Simulation summary

Formula  Space group  Case  Functional  Remark  Result  experiment
Cu2Cr3TaS8  R-3m  Cd substituting for Cr, 1 in 6  r²SCAN  not the ground state  ΔE_sub 2.17 eV  -
CoAg3Zn4(110)  P4/mmm, no. 123  10.1 Å film  HISS  -  DOS near E_F (about ±0.2 eV) 0.272 states/eV per atom  -
ZrMnPt2(100)  I4/mmm, no. 139  12.0 Å film  mBEEF  doubtful: it includes the strain energy of another functional's geometry  specific surface energy 1.76 J/m²  -
Ba2NiPtO6  P3m1, no. 156  -  optB88-vdW  doubtful: it includes the strain energy of another functional's geometry  E_f -1.90 eV per atom  -
Sr2PdAg(110)  P4/mmm, no. 123  10.6 Å film  HSE06  -  theoretical energy band gap 0.00 eV  -
NaCa3Bi2H  Immm, no. 71  -  PBEsol  -  theoretical smallest valence-to-conduction band gap at the same k-point 1.145 eV  -
chalcopyrite CuInSe2  I-42d, no. 122  Y incorporated on the In sublattice, 1 in 8  BEEF-vdW  doubtful: it includes the strain energy of another functional's geometry  ΔE_sub -2.39 eV  -
WMn2Ga  Fm-3m, no. 225  -  PBEsol  -  a-axis lattice constant 5.853 Å  -
Cd4HgTe5  Cm  (010) surface, 9.2 Å film  WC  doubtful: it includes the strain energy of another functional's geometry  specific surface energy 0.27 J/m²  -
Cu2FeSiS4  Pmn21  B substituting for Si, 1 in 4  BEEF-vdW  doubtful: the moment doesn't fit the electron count, so bands are partly filled on this k-mesh  theoretical E_LUMO − E_HOMO 0.000 eV  -
YCo5  P6/mmm, no. 191  Cu incorporated on the Co sublattice (6-fold site), 10% Cu  LAK  -  DOS near E_F (about ±0.4 eV) 0.827 states/eV per atom; spin polarisation in the vicinity of the Fermi level -63.72 %; total magnetic moment per cell 13.97 μ_B; max. atomic spin moment m_s 1.828 μ_B  -
Pb6S5Te  P-3m1, no. 164  Bi incorporated on the S sublattice (site 2 of 3), 1 in 15  HSE06  doubtful  total magnetic moment per cell 0.500 μ_B; max. atomic spin moment m_s 0.062 μ_B  -
Ti4SiC2As  P-6m2  (11-20) surface, 6.2 Å film  r²SCAN  -  mean nearest-neighbour (NN) spacing 2.142 Å; distance between the top and bottom atomic planes of the slab 5.490 Å; minimum distance between any two atoms 1.996 Å  -
ZrSSe  P3m1, no. 156  Cl incorporated on the Se sublattice (site 5 of 5), 1 in 15  LDA  doubtful: it includes the strain energy of another functional's geometry  ΔE_sub -1.03 eV  -
Ti2TaMo3  -  (110) slab, about 9 Å thick  PBEsol  -  a-axis lattice constant 4.448 Å; unit-cell parameter b 9.572 Å; mean nearest-neighbour (NN) spacing 2.611 Å; distance between the outermost atomic planes 6.634 Å  -
UCu2Si2  I4/mmm  -  BEEF-vdW  -  DOS near E_F (about ±0.4 eV) 1.087 states/eV per atom; spin polarisation in the vicinity of the Fermi level 70.60 %; max. atomic spin moment m_s 2.237 μ_B  ordered moment = 2 μB (for U, neutron powder diffraction)
Mg3Pd4Al2  P-3m1, no. 164  -  HSEsol  -  DOS near E_F (about ±0.4 eV) 0.312 states/eV per atom  -
Sc2Pd4ZnIn  R-3m, no. 166  Mg incorporated on the Sc sublattice, 1 in 8  HSE06  -  ΔE_sub 0.72 eV  -
Ca3Ir2B  C2/c  (100) surface, 13.4 Å film  HSE06  doubtful: it includes the strain energy of another functional's geometry  specific surface energy 1.06 J/m²  -
Y2NiGe6  Pm, no. 6  Zr incorporated on the Y sublattice (10-fold site), 1 in 8  PBEsol  -  ΔE_sub 0.43 eV  -
Pt2Si3  P6_3/mmc, no. 194  Re incorporated on the Si sublattice (4-fold site), 1 in 18  PET-OMat-S (machine-learned potential)  -  ΔE_sub 2.90 eV  -
K2PdCdHgCl8  Cm, no. 8  -  optB88-vdW  doubtful: it includes the strain energy of another functional's geometry  E_f -1.31 eV per atom  -
L10 NiFe  P4/mmm, no. 123  Li incorporated on the Fe sublattice, 1 in 16  r²SCAN  -  a-axis lattice constant 2.526 Å; c-axis lattice parameter 3.495 Å; average distance from the dopant site to its 12 nearest neighbors 2.505 Å; relative variation of the volume per atom -0.129 %  -
Ba2Pt4InSn  P-3m1  (10-10) surface, 4.0 Å film  TM  -  DOS near E_F (about ±0.2 eV) 0.561 states/eV per atom  -